Formula  Symmetry  Case  Functional  Remark  Result  experimental value
delta′-LiAl3  Pm-3m  (111) surface, 20.9 Å film  r2SCAN  -  electron work function 3.96 eV  -
Hg3Li  -  (0001)-oriented film, approximately 7 Å thick  r2SCAN  -  electron work function 4.01 eV  -
ZrSSe  #156  two-dimensional (2D) nanosheet, 5-layer  HSE06@PBE  doubtful  ionization potential 6.20 eV  -
Sc2O3  R-3c  (0001) surface, 4.7 Å film  PBEsol  -  ionization potential 3.96 eV  -
zinc silicon nitride(11-20) surface  #156  9.1 Å thick film  PBEsol  -  theoretical electronic band gap 1.11 eV  -
Ti6C5N  P-3m1  Hf substituting for Ti (site 3 of 3), 16.7% Hf  r2SCAN  -  mean density of states in a window of roughly ±0.4 eV centred on E_F 0.188 states/eV per atom  -
WTaS4  #8  -  PBE+D3(BJ)  -  formation energy per atom -1.06 eV per atom  -
α-molybdenum ditelluride  -  two-dimensional (2D) nanosheet, 4-layer  r2SCAN  -  ionization potential 4.93 eV  MoTe2 (P63/mmc): ionisation energy 4.9 eV ((0001) face, photoemission)
Mn3Fe3Si2  R3m  Sb substituting for Si (next to 6 Fe and 2 Mn), 1 in 8  PBE  doubtful  mean density of states in a window of roughly ±0.4 eV centred on E_F 0.772 states/eV per atom; spin polarization ratio near the Fermi energy 46.46 %; net μ_spin per cell 21.1 Bohr magnetons; maximum spin magnetic moment on a single atom 2.497 Bohr magnetons  -
cobalt disilicide  -  (110)-oriented film, roughly 8 Å in thickness, outermost Si sites occupied by Fe  PBEsol  -  theoretical electronic band gap 0.00 eV  -
SnSi2CGe2(11-20) surface  #156  7.6 Å thick film  r2SCAN  -  ionization potential 4.84 eV  -
RuPdGeSi  P21  (100) surface, 4.8 Å film  r2SCAN  doubtful: the cells may differ in a second way, such as a distortion that only some of them made, so their differences needn't come from the stated change  electron work function 4.49 eV  -
rock-salt tin monoselenide(001) surface  -  11.9 Å thick film  MS2  -  EA 3.64 eV  SnSe (orthorhombic (GeS-type, Pnma)): electron affinity 4.03 eV ((100) face, photoemission plus optical absorption)
ordered Hf0.6Zr0.4N  #166  O_N center (next to 6 Hf), doped with 20% oxygen  rev-vdW-DF2  -  mean density of states in a window of roughly ±0.4 eV centred on E_F 0.341 states/eV per atom  -
ordered AlP0.75As0.25  #121  Ge_As center, doped at 1 in 4, biaxially strained by -0.5% in the (001) plane  LDA  doubtful  net μ_spin per cell 0.190 Bohr magnetons; maximum spin magnetic moment on a single atom 0.025 Bohr magnetons  -
ordered GaTe0.5Se0.5  #8  two-dimensional (2D) nanosheet, layer number N = 1  PBE0@PBE  doubtful  ionization potential 6.07 eV  -
In2CS(11-20) surface  #160  5.8 Å thick film  PBE  -  ionization potential 4.75 eV  -
PdSeS(001) surface  #14  11.4 Å thick film  RPBE  -  electron work function 4.89 eV  -
Cu5Pd(100) surface  #12  19.0 Å thick film  PBEsol  -  electron work function 4.91 eV  -
ordered In0.5Ga0.25Al0.25As0.25P0.75  #25  -  PBE+D3  -  volume 23.9 Å³/atom  -
CdPTe3  #148  two-dimensional (2D) nanosheet, 2-layer  rev-vdW-DF2  -  harmonic mean of the directional hole effective masses 0.337 mₑ  -
ordered Ga0.8Al0.2As(010) surface  #8  6.1 Å thick film  PBE  -  mean NN distance 2.482 angstrom; geometric slab thickness excluding atomic radii 4.559 angstrom; shortest interatomic distance 2.458 angstrom  -
C3Si5(11-20) surface  #160  6.4 Å thick film  r2SCAN  -  mean density of states in a window of roughly ±0.2 eV centred on E_F 0.196 states/eV per atom  -
vanadium monoselenide(10-10) surface  #194  12.7 Å thick film  PBE  -  electron work function 4.52 eV  -
Ge2SeTe  Pmc21  -  r²SCAN+rVV10  -  volume 26.2 Å³/atom  -
ordered Ta0.5Nb0.5C(110) surface  #123  4.4 Å thick film  PBEsol  doubtful: it includes the strain energy of another functional's geometry  surface energy σ 1.85 J/m2  -
InAlGaN3  #156  Al_Ga⁰ center, simulation box of 24 atoms  PBEsol  -  average outward displacement of the defect's nearest neighbors -0.034 angstrom; largest displacement magnitude among host-lattice atoms 0.034 angstrom  -
In3AsSb2  #156  V_Sb⁰ center (site 1 of 2), relative to the pure elements, supercell of 24 atoms  PBE  doubtful: it includes the strain energy of another functional's geometry  ΔE_f 1.68 eV  -
cubic strontium disilicide  -  Ge_Si center, 1 in every 16 substituted  PBEsol  -  theoretical HOMO-LUMO energy gap ΔE_HL 0.071 eV  -
SrGeMoO6(11-20) surface  #149  5.2 Å thick film  PBE  -  surface energy σ 0.42 J/m2  -
SnAg3(100) surface  #59  7.1 Å thick film  PBE  -  mean density of states in a window of roughly ±0.2 eV centred on E_F 0.292 states/eV per atom  -
ordered Cd0.375Zn0.625S0.625Se0.375  #8  -  PBE  -  a-axis length 27.47 angstrom; lattice parameter b 4.022 angstrom; cell length c 7.042 angstrom; theoretical density 4.678 g/cm³; mean NN distance 2.428 angstrom; β (conventional cell) 104.4 °  -